## tetragonal Ag$_3$In in I4/mmm, -0.8% [001] uniaxial strain
PET-OMAD-S (machine-learned potential) results
volume: 17.7 Å³ per atom
experiment: unstrained Ag3In (Pm-3m): volume 17.79 Å³/atom (diffraction)